We ran PBE on hexagonal AgCu2Sb in No. 187 and found that its density of states within about 0.2 eV of the Fermi level is 0.477 states/eV per atom and its mean Fermi velocity is 8.171 10⁵ m/s. We ran PET-MAD-S 1.6 (machine-learned potential) on La2O2Se in P-3m1 (+1.5% uniaxial strain along [0001]) and found that its volume is 20.8 Å³/atom. Experimentally, unstrained La2O2Se (P-3m1) has a volume of 20.44 Å³/atom (diffraction). When Sr4H4BrCl3 in I4mm is calculated with PBEsol, the density is 3.859 g/cm³, the mean distance to the nearest neighbour is 2.665 Å, the lattice constant a is 5.786 Å, the lattice constant c is 13.90 Å, the mean distance from Cl to its 9 nearest neighbours is 3.119 Å and the mean distance from Br to its 9 nearest neighbours is 3.150 Å. When cubic Au2S in No. 224 ((001) in-plane biaxial strain of +1%) is calculated with r2SCAN, the energy relative to the unstrained cell is 0.302 meV/atom and the mean in-plane stress, positive in tension is 0.202 GPa. When monoclinic Cd2SeS in No. 8 is calculated with PBEsol, the density is 5.265 g/cm³, the mean distance to the nearest neighbour is 2.557 Å, the lattice constant a is 15.56 Å, the lattice constant b is 4.219 Å, the lattice constant c is 7.304 Å and the β of the conventional cell is 117.9 °. When tetragonal Zr2Ag in No. 139 is calculated with r2SCAN, the resistivity times mean free path, ρλ (in the basal plane) is 17.83 10⁻¹⁶ Ω m² and the resistivity times mean free path, ρλ (along c) is 15.87 10⁻¹⁶ Ω m². We ran PET-OMAD-S (machine-learned potential) on hexagonal diamond Si in No. 194 ((0001) in-plane biaxial strain of +3%) and found that its energy relative to the unstrained cell is 20.98 meV/atom and its mean in-plane stress, positive in tension is 5.491 GPa. When wurtzite BP (at 8 GPa) is calculated with r2SCAN, the hole mass (harmonic mean over directions) is 0.346 m_e.